Calculations on RuIr2NbO8 (Cmm2) (+0.8% uniaxial strain along [001]) with vdW-DF-cx yield a computed band gap Eg of 0.00 eV.
Calculations on rhombohedral ScGaO3 (scandium gallium oxide) (R32) (with the lattice vectors of ScAlO3) with r2SCAN meta-GGA yield an electron effective mass of 0.58 mₑ.
With PBE+D3(BJ), we obtain for tetragonal CdSn3Cu2O6 (cadmium tin copper oxide) (P4mm) ((001) biaxial strain, ε = -2.25%) an average volume per atom of 14.5 Å³ per atom.
Calculations on rhombohedral ordered In0.25Ga0.25Al0.5P (R3m) (-3% (0001) biaxial strain, out-of-plane dimension fixed) with HSE06 hybrid DFT yield a computed lowest direct bandgap of 2.493 eV.
With DFT (PBE), we obtain for monoclinic Mg1 O3 Si1 (C2/m) (+0.75% axial strain in the [010] direction) an electron effective mass of 0.42 mₑ.
Measurements on TlMnF3 (Pm-3m) find an ordered moment of 4.9 μB (for Mn, neutron powder diffraction). Calculations on perovskite TlMnF3 with r2SCANh yield a largest on-site spin moment of 4.611 Bohr magnetons.
With DFT (PBEsol), we obtain for monoclinic Zn2Cd3Sn3O8 (zinc cadmium tin oxide) (C2) a ΔEf of -1.14 eV atom⁻¹.
With HSE06@PBE, we obtain for orthorhombic Cd1 S2 Se1 Zn2 (Imm2) a computed band gap Eg of 2.25 eV.
Calculations on monoclinic O6 Si1 Ti2 (C2) (-1% axial strain in the [001] direction) with DFT (PBE) yield an average volume per atom of 16.8 Å³ per atom.
With DFT (PBE), we obtain for tetragonal ordered ZnS0.4Se0.2Te0.4 (I-4m2) a ΔEf of -0.60 eV atom⁻¹.
Calculations on trigonal ZrTe2 (zirconium telluride) (P-3m1) (at p = 6 GPa) with PBE+D3(BJ) yield a resistivity–mean free path product in the basal plane of 15.77 10⁻¹⁶ Ω m² and a ρλ along the c-axis of 49.35 10⁻¹⁶ Ω m².
Experimentally, BiScO3 (C2) has a volume of 13.73 Å³/atom (diffraction). Calculations on trigonal BiScO3 (bismuth scandium oxide) (P3m1) with SevenNet-l3i5 (machine-learned potential) yield an average volume per atom of 13.7 Å³ per atom.
With DFT (PBE), we obtain for SrCaMn2Bi4 (P4mm) (-2.4% uniaxial strain along [100]) (remark: not the ground state) a spin polarization near the Fermi level of -28.32 %, a largest on-site spin moment of 3.782 Bohr magnetons, a strain energy per atom of 3.056 meV/atom and a uniaxial stress (tension positive) of -1.279 GPa.
Calculations on trigonal Ti-W-Nb-Co compound TiWNb2Co8 (P3m1) with DFT (PBE) yield a density of states within about 0.4 eV of the Fermi energy of 1.466 states/eV per atom, a spin polarization near the Fermi level of -3.70 % and a largest on-site spin moment of 0.397 Bohr magnetons.
With DFT (PBEsol), we obtain for rhombohedral La3ScO6 (lanthanum scandium oxide) (R3) a hole effective mass (harmonic mean over directions) of 2.071 mₑ.
With HSE06@PBE, we obtain for orthorhombic TaNbO5 (tantalum niobium oxide) (Pmn21) a computed band gap Eg of 4.07 eV.